First-principles data

rhombohedral antimony(III) selenide
functional: DFT (LDA)
V/N: 25.3 Å3/atom
experimental value: Sb2Se3 (Pnma): volume = 26.92 Å³/atom (diffraction)

PbCdSSe in P3m1
functional: DFT-PBEsol
V/N: 31.1 Å3/atom

MgSiO3 in Cm, +1.5% biaxial strain in the (100) plane
functional: HSE06@PBE
computed bandgap energy: 3.74 eV
experimental value: unstrained MgSiO3 (enstatite, Pbca): band gap = 8.8 eV (300 K, normal-incidence specular reflectance)

B2 Co1 V1 in I-4m2, at a pressure of 7.5 GPa
functional: DFT-PBEsol
volumetric strain: -2.345 %

Sb4Se3Te3 in Pm
functional: DFT (LDA)
remark: doubtful: the gap is so narrow that the bands may be inverted
effective mass of electrons: 0.30 mₑ

Al3 Ni2 in R-3m, +2% [0001] uniaxial strain, lateral dimensions fixed
functional: DFT-r2SCAN
computed bandgap energy: 0.00 eV

Ga3Al3PAs5 in P3m1
functional: DFT (LDA)
harmonic average of the effective mass of holes over crystal directions: 0.169 mₑ
Voigt–Reuss–Hill shear modulus: 44.40 GPa
E_VRH: 111.8 GPa
elastic constant C11: 145.6 GPa
elastic constant C12: 48.48 GPa

ordered Hf0.5Ti0.5O2 in P21/c, -1% axial strain in the [100] direction
functional: PET-MAD-S 1.6 (machine-learned potential)
E_strained − E_unstrained: 0.682 meV/atom
axial stress under uniaxial loading (tensile positive): -1.885 GPa